First-principles data

C1 Si1 Ta2 in P6₃/mmc by DFT-HSE06 (remark: without LO-TO splitting) → highest zone-center phonon frequency 652 cm⁻¹
Bi1 Na1 O6 Sc2 in R3, at 8 GPa by optPBE-vdW → calculated smallest direct gap 1.760 eV
rock-salt NbC in Fm-3m, +2% biaxial strain in the (110) plane by DFT-HSE06 → calculated band gap 0.00 eV [expt.: unstrained NbC (NaCl type, Fm-3m): band gap = 0 eV (a metal, no gap)]
C1 Ge3 Pb1 Si3 in Pmm2 by DFT (LDA) → volume 20.1 Å³ per atom
Ta2NbMo3 in P4/mmm by r²SCAN-L → formation energy -0.17 eV per atom
SiGe in Imm2 by Tersoff (force field) (remark: without LO-TO splitting) → highest zone-center phonon frequency 513 cm⁻¹ [expt.: Si0.5Ge0.5 (diamond-type random alloy, Fd-3m): highest zone-centre phonon = 490 cm⁻¹ (film, 300 K, Raman scattering)]
Al1 In2 Sc1 in I-4m2 by DFT-PBEsol → bulk modulus 74 GPa
Cu1 Pd2 Pt3 in P-3m1 by DFT-r2SCAN → formation energy -0.09 eV per atom
D019 Ni₃Sn by MACE-MPA-0 (machine-learned potential) → lowest optical phonon at the zone centre (negative if imaginary) 93.48 cm⁻¹
Al2 As1 In3 Sb4 in R3m, at 0.5 GPa by DFT-PBEsol → lowest optical phonon at the zone centre (negative if imaginary) 26.75 cm⁻¹
Cd1 Nb1 Ni2 in P4/mmm, on the lattice of CdNbPt2 by WC → calculated band gap 0.00 eV
Pb2 S2 Sn1 Te1 in P3m1 by DFT-r2SCAN → hole mass (harmonic mean over directions) 0.139 m_e
CdHgTe2 in P-4m2, at 8 GPa by Stillinger-Weber (force field) → lowest optical phonon at the zone centre (negative if imaginary) 32.06 cm⁻¹
MoNi3 in Pm-3n by DFT-r2SCAN → shear modulus (Hill average) 45.36 GPa, Young's modulus (Hill average) 128.3 GPa, elastic constant C11 458.7 GPa, elastic constant C12 143.0 GPa, elastic constant C44 12.63 GPa, Poisson's ratio (Hill average) 0.414
Ag2 Al1 Cu1 in P2/m by PET-OMat-S (machine-learned potential) → volume 15.7 Å³ per atom
In1 Sc3 Zn2 in P4/mmm by DFT-PBEsol → density of states within about 0.2 eV of the Fermi level 0.813 states/eV per atom, shear modulus (Hill average) 44.51 GPa, Young's modulus (Hill average) 112.8 GPa, elastic constant C11 114.1 GPa, elastic constant C12 59.32 GPa, elastic constant C13 68.51 GPa
Co1 Ge2 Mn1 Sc1 in F222 by DFT-HSE06 (remark: doubtful) → volume 16.4 Å³ per atom
Cu3Sc3SiSe8 in P-4, -2.4% biaxial strain in the (001) plane by DFT-HSE06 → lowest optical phonon at the zone centre (negative if imaginary) 37.05 cm⁻¹
YBiOS2 in Ima2 by BLYP → formation energy -1.68 eV per atom
Al4CO4 in Cmc21, +2% uniaxial strain along [010] by DFT-HSE06 → calculated band gap 5.23 eV
Be1 S1 in P4₂/mnm, +3% biaxial strain in the (001) plane by DFT-r2SCAN (remark: without LO-TO splitting) → highest zone-center phonon frequency 602 cm⁻¹
Cu2CrO2 in P-3m1 by DFT-HSE06 (remark: not the ground state) → density of states within about 0.2 eV of the Fermi level 0.184 states/eV per atom, spin polarisation near the Fermi level 57.32 %, largest spin moment on one atom 2.586 μB
Zr3Co in Cmcm by DFT-HSE06 → calculated band gap 0.00 eV
Bi1 Te1 V1 in Pmn2₁ by DFT (LDA) (remark: not the ground state) → calculated band gap 0.00 eV
Cu2 O2 Sr1 in I4₁/amd by LDA+U → lowest optical phonon at the zone centre (negative if imaginary) 30.65 cm⁻¹
B3 MgSe, +1.5% biaxial strain in the (001) plane by DFT-HSE06 → calculated band gap 3.51 eV [expt.: unstrained MgSe (zinc blende, F-43m): band gap = 4.05 eV (300 K)]
As1 Au1 Be1 in P6₃mc by DFT-r2SCAN → calculated band gap 0.00 eV
Kr in Pm-3n, at 6 GPa by rVV10 → calculated smallest direct gap 6.626 eV [expt.: Kr (Fm-3m) at ambient pressure: band gap = 11.59 eV]
Mg6ZnSn in Amm2 by DFT-HSE06 → calculated band gap 0.00 eV
Al2 B1 In3 Sb6 in Pmm2 by DFT-r2SCAN (remark: without LO-TO splitting) → highest zone-center phonon frequency 507 cm⁻¹
Mg1 O6 Sc2 Zn2 in R3m by r²SCAN+D3(BJ) (remark: doubtful: it includes the strain energy of another functional's geometry) → formation energy -2.82 eV per atom
Pt1 Sb1 Te1 in Pmn2₁ by DFT-r2SCAN (remark: without LO-TO splitting) → highest zone-center phonon frequency 187 cm⁻¹